First-principles data

Compound & Space group & Case & Functional & Remark & Result & observed \\
\hline
Na2AlBO4 & I-4 & - & DD-r2SCANH & - & calculated smallest valence-to-conduction band gap at the same k-point 8.841 eV & - \\
hexagonal cesium yttrium thallium sulfide CsY$_2$TlS$_4$ & #187 & lattice parameters set to CsY$_2$TlSe$_4$ values & DFT-HSE06 & - & calculated smallest valence-to-conduction band gap at the same k-point 3.328 eV & - \\
orthorhombic tin zirconium oxide SnZrO$_3$ & #38 & under biaxial strain of +1% in the (010) plane & DFT-HSE06 & - & calculated smallest valence-to-conduction band gap at the same k-point 3.444 eV; reciprocal of the direction-averaged inverse hole effective mass 0.570 m_e; total energy per atom referenced to zero strain 1.447 meV/atom; average in-plane stress (tensile positive) 1.861 GPa & - \\
tetragonal rubidium hafnium sulfide Rb$_4$HfS$_4$ & #121 & - & optB88-vdW & - & calculated smallest valence-to-conduction band gap at the same k-point 2.265 eV & - \\
monoclinic zirconium titanium sulfide ZrTiS$_4$ & #10 & under biaxial strain of +1.5% in the (100) plane & HSE06+D3 & - & calculated smallest valence-to-conduction band gap at the same k-point 1.453 eV; total energy per atom referenced to zero strain 4.386 meV/atom; average in-plane stress (tensile positive) 2.424 GPa & - \\
hexagonal barium monoselenide (BaSe) & #194 & - & HSE12s & - & calculated smallest valence-to-conduction band gap at the same k-point 2.785 eV & BaSe (NaCl structure, Fm-3m): smallest direct gap 3.66 eV (2 K, at X) \\
tetragonal O$_8$SiZr$_3$ & #121 & - & vdW-DF2 & - & calculated smallest valence-to-conduction band gap at the same k-point 3.958 eV & - \\
C10H7P3 & P-1 & - & MS0 & - & calculated smallest valence-to-conduction band gap at the same k-point 2.153 eV & - \\
K4NiPdSe4 & C2/m & on the lattice of K4NiPdTe4 & r2SCAN50 & - & calculated smallest valence-to-conduction band gap at the same k-point 4.117 eV & - \\
orthorhombic aluminum orthoarsenate (AlAsO$_4$) & #20 & under biaxial strain of -2% in the (001) plane & HSEsol & - & calculated smallest valence-to-conduction band gap at the same k-point 6.155 eV & - \\
C4H6N4O3S2 & P-1 & -1% biaxial strain in the (100) plane & DD-r2SCANH & - & calculated smallest valence-to-conduction band gap at the same k-point 6.216 eV & - \\
triclinic zirconium molybdenum tungsten oxide Zr$_2$Mo$_3$WO$_{16}$ & #1 & under biaxial strain of +0.5% in the (001) plane & DFT-HSE06 & - & calculated smallest valence-to-conduction band gap at the same k-point 4.478 eV & - \\
orthorhombic lithium tantalum bismuth oxide Li$_6$TaBiO$_8$ & #42 & - & r2SCAN+SOC & - & calculated smallest valence-to-conduction band gap at the same k-point 2.650 eV & - \\
orthorhombic lead hafnium oxide (PbHfO$_3$) & #46 & [001]–[010] shear strain: +4.5% & PBE0 & - & calculated smallest valence-to-conduction band gap at the same k-point 4.035 eV & unstrained PbHfO3 (perovskite, Pbam): band gap 3.4 eV (optical measurement) \\
AgAlO2 & P63/mmc & +4.5% shear strain between [0001] and [11-20] & r2SCAN0 & - & calculated smallest valence-to-conduction band gap at the same k-point 5.287 eV & - \\
Ba2SrWO6 & C2/m & - & r2SCAN0 & - & calculated smallest valence-to-conduction band gap at the same k-point 5.514 eV & - \\
Sn3MgO4 & Amm2 & - & DFT-HSE06 & - & calculated smallest valence-to-conduction band gap at the same k-point 2.934 eV & - \\
rhombohedral Al$_6$As$_3$GaSb$_4$ & #160 & - & GW (G0W0 from PBE) & - & calculated smallest valence-to-conduction band gap at the same k-point 1.025 eV & - \\
hexagonal scandium(III) bromide (ScBr$_3$) & #176 & - & DFT-HSE06 & - & calculated smallest valence-to-conduction band gap at the same k-point 3.674 eV & ScBr3 (R-3): optical gap 3.5 eV (p to d band edge, approximate, optical absorption) \\
vacancy-ordered double perovskite Cs2PtCl6 & Fm-3m & +1.6% uniaxial strain along [110], other dimensions held & evGW0@r2SCAN & - & calculated smallest valence-to-conduction band gap at the same k-point 5.089 eV & unstrained Cs2PtCl6 (Fm-3m): optical gap 2.16 eV (powder) \\
La3TaS7 & Cmcm & - & DFT-r2SCAN & - & calculated smallest valence-to-conduction band gap at the same k-point 1.500 eV & - \\
BePb3S2Se2 & R3m & - & PBE0 & - & calculated smallest valence-to-conduction band gap at the same k-point 2.889 eV & - \\
Zr3TiSe8 & Cmmm & +1.5% uniaxial strain along [010] & DFT-HSE06 & - & calculated smallest valence-to-conduction band gap at the same k-point 0.564 eV; total energy per atom referenced to zero strain 2.156 meV/atom; stress along the uniaxial loading direction (positive for tension) 1.885 GPa & - \\
monoclinic C$_{12}$H$_9$NOS$_2$ & #14 & - & HSE06+D3(BJ) & doubtful: the cell isn't fully relaxed & calculated smallest valence-to-conduction band gap at the same k-point 3.614 eV; reciprocal of the direction-averaged inverse hole effective mass 1.877 m_e & - \\
arsenopyrite-type iridium dinitride & - & - & MS1 & - & calculated smallest valence-to-conduction band gap at the same k-point 1.073 eV & - \\
rhombohedral B$_4$CCl$_6$O & #160 & under an applied pressure of 4 GPa & MN12-SX & - & calculated smallest valence-to-conduction band gap at the same k-point 5.369 eV & - \\
ScInCr2O8 & P-3m1 & - & DFT-HSE06 & - & calculated smallest valence-to-conduction band gap at the same k-point 2.068 eV & - \\
monoclinic Al$_2$As$_2$In$_3$Sb$_3$ & #8 & +2% equibiaxial strain in (001), other strain components zero & r2SCAN-L & - & calculated smallest valence-to-conduction band gap at the same k-point 0.225 eV & - \\
tetragonal N$_5$O$_2$Ta$_2$Y$_3$ & #139 & lattice parameters set to La$_3$Ta$_2$N$_5$O$_2$ values & DFT-r2SCAN & - & calculated smallest valence-to-conduction band gap at the same k-point 0.971 eV & - \\
GaNaTe2 & P-4m2, No. 115 & - & DFT-HSE06 & - & calculated smallest valence-to-conduction band gap at the same k-point 1.219 eV; optical transition energy (median) 5.359 eV & - \\
monoclinic cadmium gallium oxide CdGa$_4$O$_7$ & #15 & - & AM05 & - & calculated smallest valence-to-conduction band gap at the same k-point 1.991 eV & - \\
orthorhombic Ca$_3$LuNP$_2$ & #71 & - & PBEsol+SOC & - & calculated smallest valence-to-conduction band gap at the same k-point 0.570 eV & - \\